Within PET-MAD-S 1.6 (machine-learned potential), sillimanite (Al₂SiO₅) (space group Pnma, #62) is found to have a volume per atom of 10.4 Å3/atom. Experiment gives Al2SiO5 (Pnma) a volume of 10.38 Å³/atom (298 K, diffraction). Within EAM (force field), PdAl2 (space group Fm-3m) is found to have a volume per atom of 18.5 Å3/atom. trigonal Ga₂AlN₃ (space group P3m1, #156) (uniaxially strained by +1.6% along [0001]) was studied in DFT (LDA), where its volume per atom equals 11.0 Å3/atom. tetragonal ordered Si₀.₅Sn₀.₅ (space group I4̄m2, #119) (under 1.5 GPa) was studied in DFT-PBEsol, where its volume per atom equals 20.6 Å3/atom. Within WC, SnO2 (space group P42/nmc) is found to have a volume per atom of 11.6 Å3/atom. In the lab, SnO2 (P42/mnm) shows a volume of 11.91 Å³/atom (diffraction). L12 MgAg₃ was studied in SCAN, where its volume per atom equals 17.1 Å3/atom. Experiment gives it a volume of 17.34 Å³/atom (diffraction). rhombohedral LaY₂ScO₆ (space group R3, #146) (uniaxially strained by -1% along [112̄0]) was studied in DFT-PBE, where its volume per atom equals 14.4 Å3/atom. beta-tin monosulfide (space group Cmcm, #63) (under biaxial strain of -0.5% in the (100) plane) was studied in DFT-PBE, where its volume per atom equals 24.7 Å3/atom. When unstrained SnS (Pnma) is measured, the volume is 24.54 Å³/atom (diffraction). Within DFT-PBEsol, tetragonal ordered Rb₀.₅Li₀.₅Au (space group P4/mmm, #123) (under 8 GPa) is found to have a volume per atom of 18.3 Å3/atom. monoclinic Ga₃P₂As (space group Cm, #8) (Cm site ordering) was studied in DFT-PBE, where its volume per atom equals 22.2 Å3/atom. Within DFT-PBEsol, cubic PbSnHfTiO₆ (space group F4̄3m, #216) (under 3 GPa) is found to have a volume per atom of 12.7 Å3/atom. Within PET-MAD-S 1.6 (machine-learned potential), ZrHfGe2Si2 (space group C2) is found to have a volume per atom of 17.2 Å3/atom. Within PET-OMat-S (machine-learned potential), Fe6PdNi (space group P4/mmm) (-1.5% biaxial strain in the (001) plane) is found to have a volume per atom of 12.2 Å3/atom. Al2PAs (space group P-4m2) was studied in DFT-PBEsol, where its volume per atom equals 21.7 Å3/atom. tetragonal NiW (space group P4/mmm, #123) was studied in DFT-PBE, where its volume per atom equals 13.4 Å3/atom. Within MACE-MPA-0 (machine-learned potential), rhombohedral ordered Hf₀.₂Zr₀.₈S₂ (space group R3̄m, #166) is found to have a volume per atom of 18.5 Å3/atom. Within rev-vdW-DF2, monoclinic ZrPtSe₄ (space group P2/m, #10) (under 1.5 GPa) is found to have a volume per atom of 22.2 Å3/atom. Within DFT-r2SCAN, rhombohedral ZrWN₂ (space group R3̄m, #166) (under 10 GPa) is found to have a volume per atom of 10.7 Å3/atom. tetragonal potassium tetrachloropalladate(II) (K₂PdCl₄) (space group P4/mmm, #123) (under biaxial strain of +1.5% in the (001) plane) was studied in rev-vdW-DF2, where its volume per atom equals 29.2 Å3/atom. Measurements on unstrained K2PdCl4 (P4/mmm) find a volume of 28.77 Å³/atom (diffraction). Within MACE-MPA-0 (machine-learned potential), trigonal EuGeN₂ (space group P3m1, #156) (uniaxially strained by -1.2% along [11̄00]) (remark: doubtful: it relaxed to a cell whose proportions differ from the given one's by over 8%) is found to have a volume per atom of 15.9 Å3/atom. Within DFT (LDA), orthorhombic ZrSi₂O₆ (space group C222, #21) is found to have a volume per atom of 16.7 Å3/atom. tetragonal zirconium silicon selenide (ZrSiSe) (space group P4/nmm, #129) was studied in DFT-r2SCAN, where its volume per atom equals 18.9 Å3/atom. As measured, it has a volume of 18.30 Å³/atom (diffraction). Within EAM (force field), W7Mo (space group C2/m) is found to have a volume per atom of 15.9 Å3/atom. orthorhombic Ta₃NbWMo₃ (space group Cmm2, #35) was studied in DFT-PBE, where its volume per atom equals 16.9 Å3/atom. Within DFT-PBEsol, hexagonal HfZrVRe₃ (space group P6₃mc, #186) is found to have a volume per atom of 16.7 Å3/atom. Within DFT-PBE, trigonal Y₂ZnSe₄ (space group P3m1, #156) (under 1.5 GPa) is found to have a volume per atom of 31.6 Å3/atom. Within PET-OMat-S (machine-learned potential), trigonal B₃PAsSb (space group P3m1, #156) is found to have a volume per atom of 14.7 Å3/atom. monoclinic Au₂CuSn₃ (space group Cm, #8) (under biaxial strain of -3% in the (010) plane) was studied in DFT-PBEsol, where its volume per atom equals 20.6 Å3/atom. Within DFT-PBE, orthorhombic VAu₂Cu (space group Fmmm, #69) is found to have a volume per atom of 15.9 Å3/atom. rhombohedral InGa₂AlSb₄ (space group R3m, #160) (under biaxial strain of +1.5% in the (0001) plane) was studied in DFT-PBEsol, where its volume per atom equals 30.9 Å3/atom. Mo3CrS4Se4 (space group P3m1) (+1.6% uniaxial strain along [11-20]) was studied in GFN1-xTB (tight binding) (remark: doubtful: it relaxed to a cell whose proportions differ from the given one's by over 8%), where its volume per atom equals 18.2 Å3/atom. tetragonal YNi₂Si₂ (space group I4/mmm, #139) (under 2 GPa) was studied in MACE-MPA-0 (machine-learned potential), where its volume per atom equals 15.0 Å3/atom. When YNi2Si2 (I4/mmm) at ambient pressure is measured, the volume is 14.97 Å³/atom (diffraction).